DFT results

Si2GeO6 [C2]; PBE; calculated band-gap energy 4.56 eV
Mo4SSe7 [Pm], -1% uniaxial strain along [100]; r²SCAN+D3(BJ); mean atomic volume 20.0 A^3/atom
Cu3NiPt [R3m], biaxial ε∥ = +3%, (0001) plane; PBEsol; strain perpendicular to the (0001) plane -2.254 %
Ni2Pt3Co [C2/m]; SevenNet-l3i5 (machine-learned potential); softest optical mode frequency at q = 0 (negative if unstable) 80.43 cm^-1
ZrTiC2 [P4/mmm]; PBE; electronic DOS in a window of about ±0.2 eV centered on the Fermi energy 0.158 states/eV per atom; ⟨vF⟩ 5.001 10⁵ m/s; GH 164.7 GPa; Young's modulus (Voigt–Reuss–Hill average) 398.2 GPa; elastic tensor component C11 442.0 GPa; elastic tensor component C12 133.4 GPa
Zn2MgNi [P4/mmm]; PET-OMat-S (machine-learned potential); formation enthalpy -0.15 eV atom⁻¹
zincblende cupric oxide; PBEsol; mean atomic volume 11.0 A^3/atom [experiment: CuO (C2/c): volume 10.13 Å³/atom (diffraction)]
InGa3As4 [P-4m2]; PET-OMat-S+D3(BJ) (machine-learned potential); elastic tensor component C44 43.35 GPa; Poisson's ratio (Voigt–Reuss–Hill average) 0.280; hardness (Vickers, empirical estimate) 4.951 GPa; polycrystalline longitudinal sound velocity 4.484 km s⁻¹; polycrystalline shear wave velocity 2.481 km s⁻¹; Debye temperature from elastic constants 284.1 K
zinc oxide [P63/mmc]; GW (G₀W₀@PBE); calculated band-gap energy 1.90 eV [experiment: ZnO (P63mc): band gap 3.3 eV (298 K)]
ordered Mg0.5Zn0.5Te [P3m1]; r2SCAN; me* 0.14 m0
Pb2HfSnO6 [P4/mmm]; LDA (remark: doubtful: it includes the strain energy of another functional's geometry); formation enthalpy -2.22 eV atom⁻¹
Fe4Rb3Ge16 [I4/mmm]; PBE; formation enthalpy 0.08 eV atom⁻¹